MgCd$_{4}$SSe$_{4}$ (Imm2) | PBE+D3(BJ) (remark: doubtful: the cell isn't fully relaxed) | atomic volume: 27.6 Å³ per atom
Mo$_{2}$As$_{3}$ (C2/m) | PBEsol | atomic volume: 16.9 Å³ per atom
GeF$_{2}$ (Pnma), +1.5% biaxial strain in the (001) plane | revPBE+D3(BJ) | CBM effective mass: 1.07 mₑ
3R-WS$_{2}$ (R3m), -1.2% biaxial strain in the (0001) plane | PBE+D3(BJ) | harmonic average of the effective mass of holes over crystal directions: 0.672 mₑ | E$_{strain}$: 4.995 meV/atom | mean biaxial stress (tension positive): -3.790 GPa; vs measured: WS2 (single layer, P63/mmc): hole mass = 0.4 m_e (monolayer, film, 110 K, ARPES)
SnSi4Ge5 (I-4) | PET-OMat-S (machine-learned potential) | VRH shear modulus G: 46.44 GPa | Hill-averaged Young's modulus: 112.6 GPa | C11: 118.5 GPa | C12: 34.29 GPa | C13: 42.62 GPa | C33: 111.4 GPa
Na$_{2}$TaNbO$_{6}$ (Pmm2), at 9 GPa | r²SCAN | atomic volume: 11.8 Å³ per atom
Pb$_{2}$NbSnO$_{6}$ (I4/m) | WC | DOS near E$_{F}$ (about ±0.2 eV): 0.190 states/eV per atom
TiMo (Cmmm), -0.5% biaxial strain in the (001) plane | AM05 | calculated energy gap: 0.00 eV
MgNiTi$_{2}$O$_{6}$ (R3), -1% biaxial strain in the (0001) plane | SevenNet-l3i5+D3(BJ) (machine-learned potential) | E$_{strain}$: 2.337 meV/atom | mean biaxial stress (tension positive): -3.671 GPa
AuTe2I (Pmma), (001) biaxial strain, ε∥ = -3%, ε⊥ = 0 | PBE (remark: doubtful) | DOS near E$_{F}$ (about ±0.2 eV): 0.143 states/eV per atom
Hf$_{2}$Si$_{2}$SO$_{7}$ (Cm) | PBE0@PBE | calculated E$_{g}$^dir: 5.973 eV
CdHgTe$_{2}$ (P$\bar{4}$m2) | MACE-MPA-0 (machine-learned potential) | minimum optical phonon frequency ω$_{min}$ at the Γ point (imaginary modes negative): 27.36 cm⁻¹
rock-salt NaF, at 8 GPa | r²SCAN | unit cell dimension a: 4.415 Å | ρ: 3.242 g/cm^3 | avg. NN distance r$_{NN}$: 2.207 Å | shortest Na–neighbor distance in the first coordination shell: 2.207 Å | largest Na–ligand distance in the first coordination shell: 2.207 Å | relative volume change: -10.57 %; vs measured: NaF (Fm-3m) at ambient pressure: a = 4.634 Å (powder, X-ray diffraction); NaF (cubic, Fm-3m) at ambient pressure: density = 2.79 g/cm³ (single crystal, 298 K)
CoPt (Pm-3m), at 4 GPa | PBEsol | magnetic moment per atom: 1.15 μB per atom; vs measured: CoPt (tetragonal, P4/mmm) at ambient pressure: saturation moment per atom = 1.18 μB
rock-salt SnTe (Fm$\bar{3}$m) | HSE06 | calculated E$_{g}$^dir: 0.269 eV; vs measured: band gap = 0.18 eV
InSe, sheet, +2.4% uniaxial strain in its plane, at right angles to a shortest lattice vector | PBE (remark: doubtful) | harmonic average of the effective mass of holes over crystal directions: 2.970 mₑ